First-principles data

Compound, Symmetry, Case, lab value, Theory, Remark, Theoretical VBM–CBM gap [eV]
(100) K₂PtH₄ surface, I4/mmm, 11.4 Å thick, -, PBE0@PBE, -, 4.55
(010) Sc₂In₂AlN₅ surface, Imm2, 4.6 Å thick, -, DFT (PBE), -, 1.17
zinc silicon nitride, P2₁/c, -, -, DFT (r2SCAN), -, 3.63
In₃GaSe₄, Pm, -, -, DFT (LDA), doubtful: the gap is so narrow that the bands may be crossed or inverted, 0.10
CsScF₄, I-4m2, -, -, GLLB-SC, -, 11.16
dicesium oxide, R-3m, -, "band gap = 1.65 eV (powder, 4.2 K, optical absorption)", PBE+D3(BJ), -, 0.54
rock-salt CaSe, Fm-3m, "(110) surface, 8.3 Å film", "bulk CaSe (NaCl type, Fm-3m): band gap = 3.85 eV (single crystal, 2 K, indirect, X conduction band to Gamma valence band)", PBE0@PBE, -, 3.65
MnZnBr4, P2/m, -, -, hybrid DFT (HSE06), -, 3.67
(11-20) TiTaNbC₃ surface, P3m1, 9.3 Å thick, -, DFT (PBE), -, 0.00
Cu₃Zn, R-3m, -, -, DFT (PBE), -, 0.00
lithium hydride, Fm-3m, -, -, DFT (r2SCAN), -, 3.57
TiGeSi, -, "(001) film, about 9 Å thick (on the ordered crystal's own axes), with V for the outermost Ge", -, vdW-DF-cx, -, 0.00
Pt₂PBr, R3m, "2D sheet, layer number N = 1", -, PBE+D3(BJ), -, 0.53
(001) B1 aluminium nitride surface, -, 6.1 Å thick, "bulk AlN (wurtzite, P63mc): band gap = 6.2 eV (298 K)", DFT (LDA), -, 3.32
B19 TiPt, Pmma, "(001) surface, 19.3 Å film", -, PW91, -, 0.00
(100) Li₄AgCl₅ surface, I4/mmm, 7.5 Å thick, -, LAK, -, 3.72
Sn₃PtSe₂S₆, R-3m, -, -, DFT (PBE), -, 0.57
In₄S₅Se, C2, -, -, DFT (PBE), -, 0.00
In6Ga6Te2SSe9, P31m, -, -, PBE+D3, -, 0.37
theta-Al2O3, C2/m, "(001) surface, 10.9 Å film", "bulk Al2O3 (θ, C2/m): band gap = 7.4 eV", PBE+D3, -, 2.70
Cs, Im-3m, -, "band gap = 0 eV (bcc, a metal, no gap)", DFT (LDA), -, 0.00
InSbSeTe₂, R3m, "2D sheet, 3-layer stack", -, hybrid DFT (HSE06), -, 0.66
(110) TaWMo surface, I4mm, 4.5 Å thick, -, DFT (PBE), -, 0.00
Ge₅C₃, P-43m, -, -, revPBE, -, 0.00